1. beta-silicon nitride (P6_3/m, #176): PBEsol+D3(BJ) (remark: doubtful: it includes the strain energy of another functional's geometry) E_form -1.34 eV/atom; vs measured: formation enthalpy = -828 kJ/mol (powder, 298.15 K, fluorine combustion calorimetry)
2. Ti4NbAl2C3 (R3m, #160): DFT-PBEsol E_form -0.78 eV/atom
3. Al2GaP3 (Cmc2_1, #36): PET-OMat-S (machine-learned potential) E_form -0.55 eV/atom
4. Rb2PdC2 (P-3m1): PET-OMat-S (machine-learned potential) E_form -0.03 eV/atom